We ran PET-MAD-S 1.6 (machine-learned potential) on tetragonal Sn2ZrTiO6 (P4mm) (at 2 GPa) and found that its atomic volume is 13 Å^3/atom. We ran LDA on monoclinic Bi4SeTe5 (Cm) and found that its atomic volume is 31 Å^3/atom. When monoclinic Ta2O5 (C2/m) (starting from the C2/m structure) is calculated with PBEsol, the atomic volume is 18 Å^3/atom. As measured, Ta2O5 (Pmmm) has a volume of 12.73 Å³/atom (diffraction). We ran PBEsol on tetragonal Pd4BC (I422) and found that its atomic volume is 12 Å^3/atom. When trigonal In3PAs2 (P3m1) is calculated with GFN1-xTB (tight binding), the atomic volume is 28 Å^3/atom. We ran MACE-MPA-0 (machine-learned potential) on tetragonal InLiO (P4/mmm) and found that its atomic volume is 14 Å^3/atom. When rhombohedral LaOF is calculated with CHGNet 0.3.0+D3(BJ) (machine-learned potential), the atomic volume is 16 Å^3/atom. Experimentally, it has a volume of 15.96 Å³/atom (diffraction). We ran MACE-MPA-0 (machine-learned potential) on tetragonal PbBi2Te4 (I-4m2) (at 3 GPa) and found that its atomic volume is 34 Å^3/atom. When cubic Zr4CN3 (Pm-3m) (-4.5% (001) biaxial strain) is calculated with PET-MAD-S 1.6 (machine-learned potential), the atomic volume is 11 Å^3/atom. We ran PET-OMat-S (machine-learned potential) on trigonal InGaP2 (P3m1) and found that its atomic volume is 24 Å^3/atom. When cubic NiSi2 (Fm-3m) (-2.4% (110) biaxial strain) is calculated with PBEsol, the atomic volume is 13 Å^3/atom. In experiments on unstrained NiSi2 (Fm-3m), the volume is 13.17 Å³/atom (diffraction). When B19 WIr (Pmma) is calculated with r2SCAN, the atomic volume is 15 Å^3/atom. As measured, WIr (Pmma) has a volume of 14.78 Å³/atom (diffraction). When tetragonal Sr2TiRuO6 (P4/mmm) (-1.2% (100) biaxial strain) is calculated with PET-OMat-S (machine-learned potential), the atomic volume is 12 Å^3/atom. We ran LDA on CuPt-ordered GaAlAs2 (R3m) and found that its atomic volume is 23 Å^3/atom. When cubic YOF (F-43m) is calculated with r2SCAN, the atomic volume is 13 Å^3/atom. Experiment gives YOF (R-3m) a volume of 13.10 Å³/atom (diffraction). We ran rVV10 on trigonal Sn2SeCTe5 (P3m1) and found that its atomic volume is 29 Å^3/atom.